PBEsol run on ScInCu2O4 (P-3m1) finished: formation energy per atom = -1.80 eV/atom
PBE+D4 run on Zn4Te2SSe (P1) finished: hole effective mass (harmonic mean over directions) = 0.218 m_e
PBEsol run on CoRuSi2 (P4/mmm) finished: Debye temperature derived from elastic moduli = 503.2 K
PBE run on WVO4 (Pc) finished: average of the 7 shortest interatomic distances from the V site = 2.071 Å
Stillinger-Weber (force field) run on ZnHgTe2 (P3m1) finished: lowest q = 0 optical phonon frequency ν_opt (minus sign if imaginary) = 45.25 cm-1
revPBE run on ZrO2 (P42/nmc), +2% uniaxial strain along [100] finished: computed Eg^dir = 4.101 eV; vs experiment: ZrO2 (tetragonal, P42/nmc): smallest direct gap = 5.87 eV (film, nanostructure, 5 nm layers in Al2O3 nanolaminate, Al2O3 absorption subtracted, optical transmission and reflection)
PBE+D3(BJ) run on H3GaO3 (P2_1/c) finished: average volume per atom = 7.9 Å³/atom
LDA run on HgZn4Te5 (Imm2) finished: formation energy per atom = -0.36 eV/atom
PBEsol run on rock-salt TiN (Fm-3m), -1% uniaxial strain along [110] (remark: without LO-TO splitting) finished: ω_max(Γ) = 549 cm-1
PBEsol run on SnPbSSe (Pmm2), +4.5% shear strain between [010] and [100] finished: strain energy Es = 2.728 meV per atom, shear stress σs = 0.731 GPa
WC run on V2S3Se, 2D form, +4% biaxial strain in its plane finished: magnetic moment = 0.30 μB/atom
GW (G0W0@PBE) run on Ag2ZnSnS4 (I-42m) finished: computed Eg^dir = 0.715 eV
PBEsol run on Co3TaLi4O8 (R-3m), -3% uniaxial strain along [0001] finished: largest local spin magnetic moment μ_spin = 2.679 μ_B, uniaxial stress (+ tensile, − compressive) = -5.989 GPa
PBE+U run on EuNi2PbSn3 (Pnma) finished: cell parameter a = 18.82 Å, cell length b = 4.491 Å, lattice parameter c = 7.326 Å
HSE06@PBE run on Si2GeO6 (C2), -1% uniaxial strain along [010] finished: computed Eg^dir = 6.771 eV
r2SCAN run on InSc4N5 (C2/m), +1% biaxial strain in the (001) plane finished: average volume per atom = 11.9 Å³/atom
CHGNet 0.3.0 (machine-learned potential) run on BN (F-43m), -1.5% uniaxial strain along [111] (remark: without LO-TO splitting) finished: ω_max(Γ) = 780 cm-1; vs experiment: unstrained BN (zinc blende (cubic), F-43m): highest zone-centre phonon = 1056 cm⁻¹ (Raman scattering)
MACE-MPA-0 (machine-learned potential) run on Hf4CN3 (Pmmm) finished: average volume per atom = 11.8 Å³/atom
PBE run on NaLiS2 (P-6m2) finished: CBM effective mass = 0.54 m_e
PBE+D3(BJ) run on SnSiO4 (P2), +3% uniaxial strain along [100] finished: computed bandgap = 2.15 eV
PBE run on WHfLi2O6 (R3) finished: cell parameter a = 5.207 Å, lattice parameter c = 13.94 Å, ρ_calc = 7.186 g/cc, mean distance to the closest neighbouring atom = 1.966 Å, shortest O–X distance (X in the first shell) = 1.884 Å, distance from O to its farthest first-shell neighbor = 2.379 Å
SCAN run on cubic perovskite ZrPbO3, at 8 GPa finished: computed Eg^dir = 2.763 eV
PBEsol run on AlScO3 (R3c) finished: ρ_calc = 4.091 g/cc, mean distance to the closest neighbouring atom = 1.912 Å, cell parameter a = 5.064 Å, lattice parameter c = 13.15 Å, average of the 6 shortest interatomic distances from the Sc site = 2.121 Å; vs experiment: AlScO3 (perovskite, Pnma): density = 4.28 g/cm³
PBE run on rhombohedral FeBiO3, -3% biaxial strain in the (0001) plane (remark: not the ground state) finished: average volume per atom = 11.9 Å³/atom; vs experiment: unstrained FeBiO3 (R3c): volume = 12.40 Å³/atom (10 K, diffraction)